Calculated properties

Formula; Symmetry; System; Functional; Result; experiment
Ga₅AlN₂As₄; Cm; carbon atom occupying a nitrogen lattice site (site 1 of 2), 1 out of 6; r2SCAN+D4; density of states within about 0.4 eV of the Fermi level 0.111 states/eV per atom; -
ThCl4; I41/a; -; r2SCAN+SOC; volume 27.3 Å³/atom; ThCl4 (I41/amd): volume 26.98 Å³/atom (diffraction)
Sr₅CaO₆(010) surface; C2/m; film 5.4 angstroms in thickness; r2SCAN+D3(BJ); electron affinity 1.34 eV; -
barium orthosilicate; P2₁/m; boron atom occupying a silicon lattice site, 1 out of 8; r2SCAN meta-GGA; "calculated widest gap near the Fermi level 4.170 eV; calculated gap between filled and empty levels 0.557 eV"; -